First-principles data

When V2ZrPd4Ge2Si2 in Immm is calculated with r²SCAN, the DOS within ~0.4 eV of E_F is 0.575 states/eV per atom, the electron spin polarization in an energy window around E_F is 25.55 % and the maximum local spin moment is 2.053 μ_B.

We ran mTASK on RbRaF6 in Pm-3 (remark: doubtful: the cells may differ in a second way, such as a distortion that only some of them made, so their differences needn't come from the stated change) and found that its DOS within ~0.4 eV of E_F is 0.961 states/eV per atom.

When molybdenum dioxide in Pbcn is calculated with r²SCAN, the DOS within ~0.4 eV of E_F is 0.348 states/eV per atom and the energy per atom referenced to the Pa-3 structure is -129.9 meV atom⁻¹.

We ran HSE on ZrMo3Se2Te6 in P3m1 and found that its DOS within ~0.4 eV of E_F is 0.139 states/eV per atom.

When La4WSe2S in Fmmm is calculated with r²SCAN, the DOS within ~0.4 eV of E_F is 0.731 states/eV per atom.

When Sc6Zn5Si in Cmmm is calculated with r²SCAN (remark: doubtful: the average over energy may be far from the value at the Fermi level itself, and can even change the other way), the DOS within ~0.4 eV of E_F is 0.635 states/eV per atom.

When TiAlCu3 in R3m (ordered R3m structure with 50% unlike-atom pairs) is calculated with r²SCAN, the DOS within ~0.4 eV of E_F is 0.439 states/eV per atom.

When Pd2As in Cmc21 (-3.6% biaxial strain in the (001) plane, other dimensions held) is calculated with r²SCAN, the DOS within ~0.4 eV of E_F is 0.320 states/eV per atom, the elastic strain energy is 39.05 meV atom⁻¹ and the avg. in-plane stress (+ = tension) is -12.65 GPa.

We ran r²SCAN on CrPd8 in I4/mmm (alternating spin-up and spin-down (110) planes) and found that its DOS within ~0.4 eV of E_F is 1.266 states/eV per atom and its maximum local spin moment is 3.177 μ_B.

When SnC8Si3 in P3m1 is calculated with LDA, the DOS within ~0.4 eV of E_F is 0.100 states/eV per atom.

We ran LDA on Sn5Se6 in R-3m ((0001) in-plane biaxial strain of +2%, no out-of-plane cell relaxation) and found that its DOS within ~0.4 eV of E_F is 0.485 states/eV per atom.

When Sr4Cu6AlGa in Fmm2 is calculated with GGA-PBEsol, the DOS within ~0.4 eV of E_F is 0.561 states/eV per atom.

When Mn6Fe3Co2Ni in Cm (Cm order with 67% unlike pairs) is calculated with HSEsol, the DOS within ~0.4 eV of E_F is 0.816 states/eV per atom.

When Ga2Al3O8 in C2/m is calculated with r²SCAN, the DOS within ~0.4 eV of E_F is 0.383 states/eV per atom.

Measurements on CrBiO3 (C2/c) find an ordered moment of 2.55 μB (for Cr, by neutron diffraction). We ran GGA-PBEsol on CrBiO3 in Pm-3m and found that its DOS within ~0.4 eV of E_F is 0.322 states/eV per atom and its maximum local spin moment is 2.217 μ_B.

When V3AuN in P4/mmm (keeping the Mn3AuN lattice) is calculated with r²SCAN, the DOS within ~0.4 eV of E_F is 0.863 states/eV per atom.

We ran LDA on Sc7Ni2Te2 in Imm2 and found that its DOS within ~0.4 eV of E_F is 0.977 states/eV per atom.

When Hf3Zr2VN6 in P3m1 (ε_biax = -1% in the (0001) plane) is calculated with GGA-PBEsol, the DOS within ~0.4 eV of E_F is 0.389 states/eV per atom, the elastic strain energy is 3.802 meV atom⁻¹ and the avg. in-plane stress (+ = tension) is -5.822 GPa.

We ran GGA-PBEsol on AgBiTe2 in P4/mmm and found that its DOS within ~0.4 eV of E_F is 0.459 states/eV per atom and its energy per atom referenced to the R3m structure is -71.94 meV atom⁻¹.

When Fe13Ni in Amm2 ((100) in-plane biaxial strain of +1.5%, no out-of-plane cell relaxation) is calculated with r²SCAN (remark: doubtful: it relaxed to a cell whose proportions differ from the given one's by over 8%), the DOS within ~0.4 eV of E_F is 0.771 states/eV per atom, the electron spin polarization in an energy window around E_F is -65.57 %, the maximum local spin moment is 2.958 μ_B, the elastic strain energy is 6.854 meV atom⁻¹ and the avg. in-plane stress (+ = tension) is 5.920 GPa.

When CdSb2 in Pa-3 is calculated with HSE, the DOS within ~0.4 eV of E_F is 0.537 states/eV per atom.

When InB7P6As2 in P3m1 (-0.8% biaxial strain in the (0001) plane) is calculated with rMS-RPBEl, the DOS within ~0.4 eV of E_F is 0.104 states/eV per atom.

We ran r²SCAN on TiNbSi4 in C2/m (ε_biax = +3% in the (001) plane) and found that its DOS within ~0.4 eV of E_F is 0.416 states/eV per atom, its elastic strain energy is 19.07 meV atom⁻¹ and its avg. in-plane stress (+ = tension) is 6.925 GPa.

We ran HSE on Y2ScZn6Al6 in Fmmm ([001] axis strained uniaxially by -2.4%) and found that its DOS within ~0.4 eV of E_F is 0.214 states/eV per atom, its elastic strain energy is 5.437 meV atom⁻¹ and its stress along the uniaxial loading direction (positive for tension) is -4.115 GPa.

We ran BEEF-vdW on Ti2VMoS8 in Pmm2 and found that its DOS within ~0.4 eV of E_F is 0.475 states/eV per atom.

When Mn2FePtNi8 in Cm (ε_biax = -0.8% in the (100) plane) is calculated with r²SCAN, the DOS within ~0.4 eV of E_F is 0.509 states/eV per atom, the electron spin polarization in an energy window around E_F is -34.77 %, the maximum local spin moment is 3.669 μ_B, the elastic strain energy is 1.794 meV atom⁻¹ and the avg. in-plane stress (+ = tension) is -3.092 GPa.

We ran PBEsol+SOC on Sn9Si2C in P3m1 and found that its DOS within ~0.4 eV of E_F is 0.222 states/eV per atom.

When Be8HfTi3 in Fmmm (keeping the Be8HfZr3 lattice) is calculated with r²SCAN, the DOS within ~0.4 eV of E_F is 0.655 states/eV per atom.

We ran HSE on Pd10SeS7 in P1 and found that its DOS within ~0.4 eV of E_F is 0.319 states/eV per atom.

When Ta2TiSi2C5 in P3m1 (P3m1 order with 40% unlike pairs) is calculated with GGA-PBEsol, the DOS within ~0.4 eV of E_F is 0.261 states/eV per atom and the energy measured from that of the P3m1 ordering with an unlike-pair fraction of 20% is 39.62 meV atom⁻¹.

We ran rev-vdW-DF2 on Ta2Mo2S7Te in P3m1 ([1-100] axis strained uniaxially by -1%) and found that its DOS within ~0.4 eV of E_F is 0.375 states/eV per atom, its elastic strain energy is 1.104 meV atom⁻¹ and its stress along the uniaxial loading direction (positive for tension) is -1.760 GPa.

We ran HSEsol on Sn2Cu5S7 in C2 and found that its DOS within ~0.4 eV of E_F is 0.290 states/eV per atom.